DFT results

* MnIrGa [P63/mmc]: DFT-r2SCAN cell volume per atom 14.4 Å³/atom
* RhPtBi4 [Cm]: DFT-r2SCAN cell volume per atom 26.1 Å³/atom
* copper silver selenide [Cmcm]: r2SCAN+rVV10 cell volume per atom 19.3 Å³/atom; vs experiment: AgCuSe (Pmmn): volume 17.57 Å³/atom (diffraction)
* YNaTeSe [P3m1]: r2SCAN+rVV10 cell volume per atom 28.3 Å³/atom
* Tl3GaCl5 [P-3]: DFT-PBE cell volume per atom 34.2 Å³/atom
* alpha-TiNBr [Pmmn]: rev-vdW-DF2 cell volume per atom 18.3 Å³/atom; vs experiment: volume 18.26 Å³/atom (diffraction)
* PdAgF6 [P-1]: DFT-r2SCAN cell volume per atom 13.3 Å³/atom
* lithium borohydride [P42/nmc]: r2SCAN+rVV10 cell volume per atom 7.5 Å³/atom
* BiCsO2 [C2/c]: DFT-PBE cell volume per atom 26.2 Å³/atom
* S2O7I3Cl3 [P1]: r2SCAN+D4 cell volume per atom 22.8 Å³/atom
* Bi2Ti2SrO [P4/mmm]: DFT-r2SCAN cell volume per atom 23.2 Å³/atom
* lutetium oxyfluoride [R-3m]: DFT-r2SCAN cell volume per atom 12.5 Å³/atom
* Ba4NI4F [Pban]: r2SCAN+rVV10 cell volume per atom 36.1 Å³/atom
* Ga5PtNp [P4/mmm]: DFT-r2SCAN cell volume per atom 18.4 Å³/atom
* aluminum antimonate [I41md]: r2SCAN+rVV10 cell volume per atom 10.2 Å³/atom
* CrAs3O6 [Aem2]: r2SCAN+U cell volume per atom 14.3 Å³/atom
* HgAuCs [I-42m]: DFT-r2SCAN cell volume per atom 35.1 Å³/atom
* CaBiF7 [P21/m]: DFT-r2SCAN cell volume per atom 15.8 Å³/atom
* Zr2CN [R-3m]: DFT-PBE cell volume per atom 12.6 Å³/atom
* LiSi [P4/mmm]: DFT-r2SCAN cell volume per atom 13.7 Å³/atom; vs experiment: LiSi (I41/a): volume 15.70 Å³/atom (293 K, diffraction)
* Pt2P [Fm-3m]: DFT-PBE cell volume per atom 16.0 Å³/atom
* half-Heusler CdLiP: DFT-r2SCAN cell volume per atom 18.8 Å³/atom
* RuMnO4 [Cmmm]: DFT-r2SCAN cell volume per atom 9.9 Å³/atom
* CdBi2O2Se2 [P42/nmc]: r2SCAN+rVV10 cell volume per atom 20.6 Å³/atom
* ZnMo2N [P63/mmc]: DFT-PBE cell volume per atom 12.8 Å³/atom
* OsSc2Cl2 [P-3m1]: DFT-r2SCAN cell volume per atom 20.6 Å³/atom
* Mo2Al3Li5O10 [Cmc21]: r2SCAN+U cell volume per atom 8.8 Å³/atom
* K3Zn2Fe2S6 [C2/m]: DFT-r2SCAN cell volume per atom 23.7 Å³/atom
* HgNi2Te3 [P-3m1]: r2SCAN+rVV10 cell volume per atom 22.4 Å³/atom
* KCo2Se2 [I4/mmm]: DFT-r2SCAN cell volume per atom 20.8 Å³/atom
* Mo2SiS [Imm2], NSP calculation: DFT-PBE cell volume per atom 14.8 Å³/atom
* Er6Ca2P7 [Fm-3m]: DFT-r2SCAN cell volume per atom 23.9 Å³/atom